Computed values

formula & space group & case & experimental value & functional & remark & calculated energy band gap [eV] \\
\hline
SrNiSi & P4/nmm, no. 129 & +1% biaxial strain parallel to (001), zero out-of-plane strain & - & DFT-PBEsol & - & 0.00 \\
Sc2SnN & Immm, no. 71 & - & - & DFT-r2SCAN & - & 0.00 \\
SiC & P-6m2, no. 187 & - & SiC (4H, P63mc): band gap 3.3 eV (indirect) & BEEF-vdW & - & 2.03 \\
NaGaO2 & I-42d, no. 122 & -1% equibiaxial strain in (100) & - & DFT-PBEsol & - & 2.79 \\
Cd3HgSTe3 & Pm, no. 6 & under 3 GPa & - & mBJ & - & 1.24 \\
Sn6SiS8 & F-43m, no. 216 & - & - & DFT-r2SCAN & - & 2.05 \\
C2BiO3 & C2/m, no. 12 & -2.4% biaxial strain parallel to (100), zero out-of-plane strain & - & GW (G0W0 from r2SCAN) & - & 3.87 \\
CdZn4S4Se & Imm2, no. 44 & - & - & HISS+SOC & - & 3.07 \\
NbWMo2 & Imm2, no. 44 & - & - & optB88-vdW & - & 0.00 \\
La2Br4ICl & Amm2 & +2.4% shear strain between [010] and [100] & - & M05 & - & 4.35 \\
moncheite (PtTe2) & - & [1-100]–[11-20] shear strain: +2.25% & PtTe2 (layered 1T, P-3m1): band gap 0.5 eV (monolayer, scanning tunneling spectroscopy) & DFT-PBEsol & - & 0.00 \\
CaGa2SiN4 & I-42m, no. 121 & under 12 GPa & - & DFT-HSE06 & - & 3.54 \\
Ir5Al3 & Cmmm & - & - & v2-sregTM & - & 0.00 \\
Cd5MgSe3Te3 & P3m1, no. 156 & - & - & DFT-HSE06 & - & 1.14 \\
Ca2Cu2SiGe & P-6m2 & - & - & mBEEF & doubtful: it relaxed to a cell whose proportions differ from the given one's by over 8% & 0.00 \\
YSc3O8 & Cm, no. 8 & - & - & DFT-HSE06 & - & 5.37 \\